We ran PBE+D3(BJ) on MoS₂Se₂V in P3m1, trigonal and found that its enthalpy of formation is -0.85 eV atom⁻¹.
When Hf₃N₄Zr in C2/m, monoclinic is calculated with WC (remark: doubtful: it includes the strain energy of another functional's geometry), the enthalpy of formation is -1.89 eV atom⁻¹.
We ran SevenNet-0 (machine-learned potential) on Co3Pt4Sn4 in P3m1 and found that its enthalpy of formation is -0.20 eV atom⁻¹.
We ran WC on Ag2CoAl in Fm-3m (remark: doubtful: it includes the strain energy of another functional's geometry) and found that its enthalpy of formation is 0.16 eV atom⁻¹.
When F₆Ni₂Tl in P4₂/mnm, tetragonal is calculated with PBE+U, the enthalpy of formation is -2.17 eV atom⁻¹.
We ran PBE on CdF₈Sr₃ in Pm3̄m, cubic and found that its enthalpy of formation is -3.48 eV atom⁻¹.
We ran PET-MAD-S 1.6 (machine-learned potential) on GeSn2C3 in P3m1 (remark: doubtful: it includes the strain energy of another functional's geometry) and found that its enthalpy of formation is 1.19 eV atom⁻¹.
When BaSrTa2O6 in P4/mmm is calculated with LDA (remark: doubtful: it includes the strain energy of another functional's geometry), the enthalpy of formation is -3.50 eV atom⁻¹.
When Cd₃SSe₂ in P3̄m1, trigonal is calculated with r2SCAN, the enthalpy of formation is -0.66 eV atom⁻¹.
As measured, CrBr2 (monoclinic, C2/m) has a formation enthalpy of -302.1 kJ/mol (298 K). We ran PET-OMat-S (machine-learned potential) on CrBr₂ (chromous bromide) in P4₂/mnm, tetragonal (remark: doubtful: it includes the strain energy of another functional's geometry) and found that its enthalpy of formation is -0.75 eV atom⁻¹.
When B₇InP₈ in Pmm2, orthorhombic is calculated with r2SCAN+D3(BJ), the enthalpy of formation is 0.11 eV atom⁻¹.
When BiGe₂SbTe₅ in R3m, rhombohedral is calculated with rev-vdW-DF2, the enthalpy of formation is -0.12 eV atom⁻¹.
We ran PBE+U on CdMn₄O₈Sr₃ in Pmmm, orthorhombic and found that its enthalpy of formation is -2.15 eV atom⁻¹.
We ran PBE on ClDyO₄Y₂ in P4/mmm, tetragonal and found that its enthalpy of formation is -3.20 eV atom⁻¹.
We ran PBEsol on In2TeS in Ima2 (remark: doubtful: it includes the strain energy of another functional's geometry) and found that its enthalpy of formation is -0.30 eV atom⁻¹.
When NbS₂Se₂Sn in P3m1, trigonal is calculated with rev-vdW-DF2, the enthalpy of formation is -0.66 eV atom⁻¹.
When HfW2VN2 in P4mm is calculated with SevenNet-0 (machine-learned potential), the enthalpy of formation is -0.70 eV atom⁻¹.
When Cd₂SSe in R3m, rhombohedral is calculated with PET-OMat-S (machine-learned potential), the enthalpy of formation is -0.63 eV atom⁻¹.
When Ge₇S₃Se₄ in R3m, rhombohedral (ordered, space group R3m, 43% unlike pairs) is calculated with PBEsol, the enthalpy of formation is -0.26 eV atom⁻¹.
Experiment gives PtSi (Pnma) a formation enthalpy of -120 kJ/mol, or -0.62 eV/atom (298.15 K). We ran PBE on PtSi (platinum monosilicide) in P2₁3, cubic and found that its enthalpy of formation is -0.47 eV atom⁻¹.
We ran r2SCAN on SnSi5Ge6 in P3m1 (remark: doubtful: it includes the strain energy of another functional's geometry) and found that its enthalpy of formation is 0.06 eV atom⁻¹.
When LiNaOS in P3m1, trigonal is calculated with PBE, the enthalpy of formation is -1.02 eV atom⁻¹.
We ran LDA on AlAs₂Ga in P3m1, trigonal and found that its enthalpy of formation is -0.40 eV atom⁻¹.
We ran PBE+U on AlO₄RbV in Cm, monoclinic and found that its enthalpy of formation is -2.74 eV atom⁻¹.